ThBiSb (P4/nmm, no. 129)
functional: r2SCAN meta-GGA
intermediate-to-maximum principal plasma frequency ratio: 1
solar absorptance of a flat surface: 46 %
plasmonic quality factor −ε1/ε2 at 1550 nm: 0.72
reflectance (1550 nm): 70 %
polarization-dependent reflectance difference (1550 nm): 31 points

BaAuSi (P213), (210) surface
functional: r2SCAN meta-GGA
work function Φ: 3.0 eV

HfFe2Si2 (Pbcm), (110) surface
functional: r2SCAN meta-GGA
work function Φ: 4.7 eV

CdBeTe2 (I-42d, no. 122)
functional: r2SCAN meta-GGA
bulk modulus B0: 49 GPa

CaTaN2 (R-3m, no. 166)
functional: r2SCAN meta-GGA
E_form: -1.4 eV/atom
expt.: formation enthalpy -643.7 kJ/mol (powder, high-temperature oxide melt drop solution calorimetry)

Fe2Co3Al (Cmmm, no. 65)
functional: Meep, on r2SCAN
wire-grid polarizer extinction ratio at 248 nm: 20.3 dB
transmission of the wire grid at 248 nm: 44 %

Zn2NiTa2O8 (C2/c, no. 15)
functional: Boltzmann equation in r2SCAN+U
off-diagonal share of the phonon thermal conductivity at room temperature in an r2SCAN+U BTE calculation: 10.53 %
r2SCAN+U BTE mode-averaged phonon linewidth normalized by frequency at room temperature: 2.34 %

AgCuZnGeTe4 (I-4, no. 82)
functional: Boltzmann equation in r2SCAN
average frequency-normalised phonon broadening at room temperature at the r2SCAN level: 2.1 %

Hg2CdSe3 (Imm2, no. 44)
functional: r2SCAN+rVV10
shear modulus μ: 13 GPa
Young's modulus of elasticity: 36 GPa

Al11Se16 (P-4m2)
functional: r2SCAN, from the Fermi surface
average plasma frequency ωp: 2.24 eV

Ti4Al2CO (Pmma, no. 51)
functional: HSE06 hybrid DFT
computed energy gap: 0.0 eV

Sr3Nb2O7 (I4/mmm)
functional: r2SCAN meta-GGA
crystal density: 5.55 g cm⁻³
E_compound − E_competing phases: 12 meV per atom
atomization energy per atom: 6.25 eV/atom
N(EF): 0.21 per eV per atom

scheelite-type CaMoO4 (I41/a)
functional: Boltzmann equation in r2SCAN
off-diagonal share of the lattice thermal conductivity at room temperature from r2SCAN Boltzmann transport: 10.88 %
ratio of the largest to the smallest principal lattice thermal conductivity at room temperature calculated with r2SCAN: 1.09
lattice thermal conductivity along the least conductive direction at room temperature (r2SCAN): 3.30 W/m-K
average frequency-normalised phonon broadening at room temperature at the r2SCAN level: 2.4 %
direction-averaged lattice contribution to the thermal conductivity at room temperature from Boltzmann transport theory at the r2SCAN level: 3.50 W/m-K
expt.: thermal conductivity 3.97 W/(m K) (298 K)

Ca(SH)I (P63mc, no. 186)
functional: an optimally tuned hybrid with spin-orbit coupling
computed energy gap: 6.1 eV

Li2SiS3 (Cmc21), (010) surface
functional: r2SCAN meta-GGA
E_surf: 0.4 J/m2

In2SeS2 (I41md), (213) surface
functional: r2SCAN+rVV10
E_surf: 0.6 J/m2

Y4CuTe3 (Cmmm)
functional: r2SCAN meta-GGA
bulk modulus B0: 61 GPa

MgZnTeS (P3m1, no. 156)
functional: HSE06 hybrid DFT
computed direct band gap: 2.42 eV
computed energy gap including spin-orbit interaction: 2.13 eV

Co2ZnSi (P4/mmm)
functional: r2SCAN meta-GGA
E_form: -0.3 eV/atom

Mn7Si3O14 (P21)
functional: HSE06 hybrid DFT
highest Γ-point phonon frequency without LO–TO splitting (HSE06): 978 cm-1
maximum IR mode intensity calculated with HSE06: 1521 km/mol per formula unit
summed intensity of all IR-active modes per unit volume with the HSE06 hybrid functional: 59.62 km/mol per Å³
strongest IR line intensity normalized to the sum of all IR intensities, calculated with HSE06: 9 %
HSE06 frequency of the most intense IR mode: 889 cm-1

InGa2Te3 (C2/m, no. 12)
functional: DFT-LDA
remark: with a line 95% as strong at 136 cm⁻¹
wavenumber of the strongest IR band: 174 cm-1

LiYS2 (R-3m, no. 166)
functional: G0W0 with the Bethe-Salpeter equation (from r2SCAN)
lowest G₀W₀-BSE excitation energy at Q = 0: 4.24 eV
computed exciton binding energy included in the optical gap: 0.42 eV

NaCl-type BaTe
functional: HSE06 hybrid DFT
300 K lattice thermal conductivity (LTC) along a from the Peierls–Boltzmann equation using HSE06: 7.39 W/m-K
bb component of the lattice thermal conductivity tensor at room temperature (BTE with HSE06 force constants): 7.39 W/m-K
phonon thermal conductivity along c at room temperature from Boltzmann transport calculations with the HSE06 hybrid functional: 7.39 W/m-K
phonon mean-free-path at a normalised accumulated thermal conductivity of 0.5 at room temperature (Peierls–Boltzmann equation, HSE06): 34.1 nm
Tr(κL)/3 of the isotope-pure crystal at room temperature from the phonon Boltzmann equation with HSE06: 7.57 W/m-K
four-phonon scattering rate normalized to the total rate for heat-carrying phonons at room temperature (BTE at the HSE06 level): 22.5 %

Bi4ZnO9 (P2/c, no. 13)
functional: HSE06 hybrid DFT
remark: with spin-orbit coupling
E_compound − E_competing phases: 104 meV per atom

sulvanite-type Cu3TaTe4
functional: r2SCAN meta-GGA
lattice thermal conductivity along the most conductive direction at room temperature (BTE, r2SCAN): 4.38 W/m-K

Sc4BSe3 (Cmmm)
functional: r2SCAN, from the optical spectrum
Drude plasma frequency: 3.32 eV

GaO (Imm2, no. 44)
functional: r2SCAN meta-GGA
ion-clamped dielectric constant (r²SCAN): 4.10

Sc6ReO12 (R-3), temperature: 300
functional: Boltzmann equation in the hybrid HSE06
average phonon linewidth as a percentage of frequency at room temperature from a BTE calculation at the HSE06 level: 3.77 %
coherence fraction κC/κL at room temperature (HSE06, BTE): 20.80 %

Sc4Co3Ru (P4/mmm, no. 123)
functional: r2SCAN meta-GGA
crystal density: 6.03 g cm⁻³
E_compound − E_competing phases: 5 meV per atom
atomization energy per atom: 4.94 eV/atom
N(EF): 0.37 per eV per atom

Tl2Mn3F8 (R-3m, no. 166)
functional: r2SCAN+U
remark: the magnetic order is undecided
total magnetic moment per atom: 1.2 μB/atom

KSmO2 (R-3m, no. 166)
functional: r2SCAN meta-GGA
bulk modulus B0: 83 GPa

MnCr2S4 (C2/m, no. 12)
functional: r2SCAN, Reuss's bound at 300 K
BR (300 K, r2SCAN): 67.3 GPa